formula & space group & system & functional & remark & result & experiment \\
\hline
Ga$_{4}$Al$_{4}$N$_{5}$As$_{3}$ & Cm, #8 & neutral $\mathrm{V_{Al}}$ (next to 4 N), 32-site supercell & DFT-HSE06 & doubtful: a label or description may not fit the structure that was computed & density of states within about 0.4 eV of the Fermi level 0.097 states/eV per atom & - \\
HfMnPd$_{14}$ & P4/mmm, #123 & neutral $\mathrm{Hf_{Pd}}$ (site 2 of 5), 32-atom supercell, referenced to the pure elements & SevenNet-0 (machine-learned potential) & - & defect formation energy -3.4 eV & - \\
zinc indium selenide & P-42m, #111 & $\mathrm{P_{Se}}$, 1 of 16 replaced & vdW-DF2 & - & computed widest gap near the Fermi level 0.540 eV; computed gap between filled and empty levels 0.540 eV & undoped ZnIn2Se4 (defect chalcopyrite, I-4): band gap = 1.82 eV (298 K) \\
In2Al3P2As3 & C2 & - & HISS & - & computed smallest direct gap 2.610 eV; hole mass (harmonic mean over directions) 0.278 m_e & - \\
TaCu2Zn3 & P4/mmm & (110) surface, 4.0 Å film & DFT-r2SCAN & - & work function 4.4 eV & - \\
Ba$_{2}$Hf$_{3}$O$_{8}$ & C2/m, #12 & $\mathrm{S_{O}}$ (site 1 of 3), 1 of 16 replaced & DFT-PBEsol & - & substitution energy 2.9 eV & - \\
Zn$_{3}$Ga$_{2}$Si$_{3}$N$_{8}$ & Cmm2, #35 & - & DFT-r2SCAN & - & computed widest gap near the Fermi level 0.809 eV; computed gap between filled and empty levels 0.809 eV & - \\
RuZn$_{3}$(100) surface & I4/mmm, #139 & thickness t = 7.4 Å & DFT-PBEsol & - & surface energy 1.9 J/m2 & - \\
rocksalt scandium monoselenide & - & $\mathrm{Re_{Sc}}$, 12.5% Re-doped & DFT (LDA) & - & density of states within about 0.4 eV of the Fermi level 0.499 states/eV per atom & - \\
AuGa & Pnma, #62 & $\mathrm{Pb_{Ga}}$, 1 of 16 replaced & DFT-r2SCAN & - & lattice constant a 6.212 Å; lattice constant b 3.681 Å; lattice constant c 6.381 Å; mean distance from the doped site to its 8 nearest neighbours 2.978 Å; change in volume per atom 2.810 % & - \\
Cu$_{2}$CdSiS$_{2}$Se$_{2}$ & C2, #5 & $\mathrm{Bi_{Cd}}$, 1 of 4 replaced & DFT (LDA) & doubtful: it includes the strain energy of another functional's geometry & substitution energy 2.0 eV & - \\
Ti$_{6}$ZnTe$_{2}$ & P-62m, #189 & neutral $\mathrm{V_{Ti}}$ (11-fold site), 27-site supercell & DFT (LDA) & - & density of states within about 0.4 eV of the Fermi level 0.840 states/eV per atom & - \\
GaAlP$_{2}$(0001) surface & R-3m, #166 & thickness t = 12.9 Å & r2SCAN+D4 & - & work function 4.5 eV & - \\
Ba2UCuO6 & I4/m & S substituting for O (4-fold site), 1 in 18 & HSE12s & doubtful & computed widest gap near the Fermi level 2.325 eV; computed gap between filled and empty levels 2.325 eV; net spin moment of the cell 1 μB; largest spin moment on one atom 0.805 μB & - \\
Cs$_{2}$Pt$_{3}$Te$_{4}$(110) surface & Fmmm, #69 & thickness t = 12.1 Å & DFT-HSE06 & - & work function 4.0 eV & - \\
LaYAl$_{2}$ & Fm-3m, #225 & neutral $\mathrm{Y_{La}}$, 32-atom supercell, referenced to the pure elements & PET-MAD-S 1.6 (machine-learned potential) & - & defect formation energy 0.0 eV & - \\
Co$_{4}$Pt$_{6}$Ni$_{2}$CuAu$_{3}$ & P1, #1 & - & EAM (force field) & - & bulk modulus 203 GPa & - \\
Sn$_{2}$PtS$_{6}$ & C2/m, #12 & - & rev-vdW-DF2 & - & volume 22 Å³/atom & - \\
MgCoF$_{5}$ & C2/c, #15 & - & DFT-r2SCAN & not the ground state & lattice constant a 8.382 Å; lattice constant b 6.115 Å; lattice constant c 7.259 Å & - \\
CuIn2 & I41/acd & neutral In vacancy (11-fold site), 24-atom cell & SOGGA & - & density of states within about 0.4 eV of the Fermi level 0.340 states/eV per atom & - \\
Ca$_{4}$YIn$_{5}$(110) surface & P4/mmm, #123 & thickness t = 10.7 Å & DFT-HSE06 & - & work function 3.4 eV & - \\
ScTiN & Pnma, #62 & - & PET-OMat-S (machine-learned potential) & - & volume 14 Å³/atom & - \\
iron disilicide & P4$_{2}$/mnm, #136 & - & optPBE-vdW & - & volume 15 Å³/atom & FeSi2 (P4/mmm): volume = 12.47 Å³/atom (diffraction) \\
Mo$_{4}$Te$_{5}$S$_{3}$ & Cm, #8 & - & GLLB-SC & doubtful & mean electron mass 0.80 m_e & - \\